Computed values

With r2SCAN, we obtain for the (010) surface of Ti6N7 (Cm) an E_vac − EF of 3.50 eV. With DD-r2SCANH with spin-orbit coupling, we obtain for Tl2CuVSe4 (C2) a bandgap difference (lowest direct − fundamental, DD-r2SCANH) of 0.35 eV. Calculations on the (01-15) face of La2Ni2S (#166) with RPBE yield an E_ads(N) from RPBE of -1.04 eV, a DFT-RPBE NH2 adsorption energy of -0.62 eV and a N adsorption energy minus NH2 adsorption energy (RPBE) of -0.42 eV. With r2SCAN+rVV10, we obtain for the (131) face of Rb2CeS3 (#12) a surface formation energy of 0.40 J/m². Experiment gives AgCuO2 (R-3m) a volume of 12.39 Å³/atom (diffraction). With r2SCAN+U+rVV10, we obtain for AgCuO2 (#12) a mean atomic volume of 11.5 Å³/atom. Calculations on ScTiGa4 (#119) with r2SCAN yield a K0 of 97 GPa. Calculations on ordered ZnSe0.25S0.75 (#160) with r2SCAN (remark: no self-trapped carrier was found) yield a hole self-trapping energy of 0.00 eV. Calculations on Ba2RuH6 (#225) with r2SCAN+rVV10 yield a weighted surface energy γ̄ (Wulff shape) of 0.55 J/m², an area fraction of the dominant facet family in the Wulff shape of 100 %, a flatness of the equilibrium crystal shape of 1, an elongation of the equilibrium morphology of 1, a Wulff shape sphericity Ψ of 0.85 and an E_form (5 nm NP) of -0.607 eV per atom. With GW (G₀W₀@r2SCAN), we obtain for Pr8CoV3O16(AsO4)4 (#121) (start: r²SCAN) (remark: 4f levels left out) a calculated band-gap energy of 2.79 eV. Calculations on Y5W2O12 (C2/m) with r2SCAN+U yield a shear modulus G of 79 GPa and a modulus of elasticity in tension of 206 GPa. With r2SCANh, we obtain for PbLu15Bi15PdO48 (#146) a mean atomic volume of 15.2 Å³/atom. Experimentally, Ba2CoWO6 (Fm-3m) has a volume of 13.30 Å³/atom (diffraction). Calculations on double perovskite Ba2CoWO6 with r2SCAN+U yield a mean atomic volume of 13.4 Å³/atom. With DD-r2SCANH with spin-orbit coupling, we obtain for ordered LiBaMgAlGe0.5Si0.5N4 (#1) a bandgap difference (lowest direct − fundamental, DD-r2SCANH) of 0.01 eV. Calculations on the (11-26) face of ordered Sn0.5Si0.5F3 (#148) with r2SCAN+rVV10 yield a surface formation energy of 0.29 J/m². With r2SCAN, we obtain for W2N3 (P63/mcm) a K0 of 287 GPa. With r2SCAN, we obtain for Hf5Si3B (P63/mcm) a ΔHf of -0.81 eV per atom. Calculations on Gd3Si6N11 (#100) with r2SCAN yield a ΔHf of -1.51 eV per atom. Calculations on an interstitial hydrogen atom in wurtzite MgTe with r2SCAN, against HSE06's band edges yield a donor CTL below the CB minimum of 1.75 eV, an acceptor level above the VBM of 1.56 eV, an ionization energy of the deepest defect level, measured from the nearer band edge of 1.56 eV and a ΔE_form(H_i, q = +1) at the VBM of 0.54 eV. With r2SCAN, we obtain for Ag3CrF6 (#167) (remark: the magnetic order is undecided) a magnetization M of 0.30 μB/atom. With r2SCAN+rVV10, we obtain for BaSb2As (C2) a ΔHf of -0.72 eV per atom. Calculations on Cd4B6O13 (#217) with r2SCAN yield a ΔHf of -2.15 eV per atom. With the study of adsorption in HSE06 (starting from r2SCAN's structures), we obtain for the (110) face of ScTi2Si6 (#63) a Cl adsorption energy (HSE06) of -2.33 eV, an OH adsorption energy (HSE06) of -1.82 eV and a difference in adsorption energy (Cl minus OH) at the HSE06 level of -0.51 eV. Calculations on BeGaPSe (#160) with HSE06 yield a calculated smallest direct band-gap energy Eg,dir of 3.44 eV and a bandgap calculated with spin–orbit coupling (SOC) of 2.28 eV. Calculations on LaAgTeS (#166) with r2SCAN+rVV10 yield an elongation of the equilibrium morphology of 1, a flatness of the equilibrium crystal shape of 1.28, an area fraction of the dominant facet family in the Wulff shape of 70 %, a weighted surface energy γ̄ (Wulff shape) of 0.44 J/m², an E_form (5 nm NP) of -1.372 eV per atom and a Wulff shape sphericity Ψ of 0.84.